At the DFT-PBEsol level, ordered Ni2In1.5Al1.5 (P2/m, monoclinic) shows a calculated band gap of 0.00 eV.

At the DFT-PBE level, PdPt2Fe9 (P4/mmm, tetragonal) (+1.5% equibiaxial strain in (100)) shows a calculated band gap of 0.00 eV.

At the WC level, KFeSSe (Cc) (remark: not the ground state) shows a calculated band gap of 0.00 eV.

At the SCAN level, InBAsSb (R3m, rhombohedral) (keeping the GaBAsSb lattice) shows a calculated band gap of 0.00 eV.

At the PBE+D3(BJ) level, MgSn5O6 (P4mm, tetragonal) (under 6 GPa pressure) shows a calculated band gap of 0.00 eV.

At the DFT (LDA) level, VSe2 (vanadium(IV) selenide) (P-3m1, trigonal) (remark: not the ground state) shows a calculated band gap of 0.00 eV.

At the PBEsol0 level, SnHfSr2O6 (I4/m, tetragonal) shows a calculated band gap of 6.19 eV.

According to DFT-PBEsol, In5Ga3Te8 (C2) (+2.25% shear strain between [100] and [010]) has a calculated band gap of 0.00 eV.

At the HSE06@PBE level, ZrHfSi2O8 (I-4m2, tetragonal) (uniaxially strained by -2.4% along [100]) shows a calculated band gap of 7.06 eV.

According to PBE0@PBE, GaAlO3 (Cm) has a calculated band gap of 5.80 eV. Measurements on GaAlO3 (alloy, R-3c) find a band gap of 6.45 eV (film, XPS energy-loss onset).

At the DFT (r2SCAN) level, VNbTaN3 (P3m1, trigonal) (uniaxially strained by +1.5% along [0001]) shows a calculated band gap of 0.00 eV.

At the LDA (VWN) level, Ge2BiSbSe5 (Cm) (remark: doubtful: the gap is so narrow that the bands may be crossed or inverted) shows a calculated band gap of 0.11 eV.